PtC8S4F12 (P21/c): calculated and measured properties

Volume: calculated: r²SCAN+rVV10 14.03 Å³/atom; r²SCAN+D4 14.49 Å³/atom | experiment: 14.85 Å³/atom (150 K, diffraction)